LiAlSeBr<sub>2</sub> (C222<sub>1</sub>, no. 20) by r²SCAN → volume 27.8 Å³/atom
ZnSi<sub>3</sub>C<sub>2</sub>N<sub>2</sub> (P-4m2, no. 115) by r2SCAN+rVV10 → density 4.09 g/cm³, cohesive energy 5.75 eV/atom
ferroelectric orthorhombic zirconium dioxide by PBE → volume 11.6 Å³/atom [experiment: volume 11.28 Å³/atom (diffraction)]
Li<sub>10</sub>Cu<sub>2</sub>BN<sub>5</sub> (R-3m, no. 166) by the RPA on formation and cohesion (on PBEsol's orbitals) → formation energy by the RPA -0.50 eV per atom, cohesive energy by the RPA 3.32 eV per atom
vanadium dioxide (Pca2<sub>1</sub>, no. 29), transition: Curie by r2SCAN linear response → Curie-Weiss temperature by linear response 559 K, magnon bandwidth by linear response 554 meV [experiment: VO2 (rutile, P42/mnm): Curie-Weiss temperature -720 K (magnetic susceptibility)]
YMgGaSi<sub>2</sub> (P3m1, no. 156) by r²SCAN → formation energy -0.40 eV/atom
cobaltic oxide (C2/m, no. 12) by r2SCAN+rVV10 → density 5.79 g/cm³, energy above competing phases 115 meV/atom, cohesive energy 4.98 eV/atom [experiment: Co2O3 (phase not stated): density 5.18 g/cm³ (given as specific gravity)]
GaTeF<sub>7</sub> (P1, no. 1) by r2SCAN+rVV10 → magnetic moment 0.00 μB/atom
sodium sulphide (P-62m, no. 189) by r²SCAN → volume 20.9 Å³/atom [experiment: Na2S (Fm-3m): volume 23.39 Å³/atom (diffraction)]
FeGa<sub>2</sub> (I4/mmm, no. 139) by r²SCAN → magnetic moment 0.00 μB/atom
BeAlB (P-3m1, no. 164) by r²SCAN → density 2.55 g/cm³, energy above competing phases 29 meV/atom, cohesive energy 4.59 eV/atom, states at Fermi level 0.07 per eV per atom
ytterbium tantalate (C2/c, no. 15) by r²SCAN → calculated least direct gap 0.96 eV
TiFe<sub>3</sub>N (P4/nmm, no. 129) by r²SCAN → largest atomic moment 2.85 μB, magnetisation 0.00 T, size of the spin polarisation at Fermi level 0.0 %, lead of parallel spins over the best other order -11 meV per magnetic atom
RbBaLaWO6 (F-43m) by r²SCAN → density 6.65 g/cm³, energy above competing phases 33 meV/atom, cohesive energy 6.07 eV/atom
ordered Sr<sub>0.5</sub>Ca<sub>1.5</sub>Si (I-42d, no. 122) by r²SCAN → calculated band gap 0.66 eV
BeSnO<sub>3</sub> (R-3c, no. 167) by PBE → volume 10.4 Å³/atom